Simulation summary

## brookite (titanium dioxide)
r2SCAN+rVV10 results
energy of formation: -3.38 eV per atom
lab value: formation enthalpy -941.8 kJ/mol, or -3.254 eV/atom (brookite, 298 K)

## tetragonal FeAl2Ge (I4mm, no. 107)
r²SCAN results
net moment: 0.00 μB per atom

## h-yttrium orthoferrite (P63cm, no. 185)
r²SCAN results
volume: 12.4 Å³ per atom
lab value: YFeO3 (Pnma): volume 11.19 Å³/atom (diffraction)

## monoclinic CoHfS3 (C2/m, no. 12)
r2SCAN+rVV10 results
density: 5.39 g/cm³
energy above competing phases: 108 meV/atom
cohesive energy: 5.35 eV/atom

## orthorhombic MgFe3O4 (Pmn21, no. 31)
r2SCAN+U results
calculated band gap: 1.16 eV

## monoclinic Ba2ScCrN4 (C2/m, no. 12)
r²SCAN results
energy of formation: -1.17 eV per atom

## trigonal SrMn2As2 (P-3m1, no. 164)
r²SCAN results
volume: 23.2 Å³ per atom

## LaBiSnS5 (Pmc21)
r2SCAN+rVV10 results
calculated band gap: 0.19 eV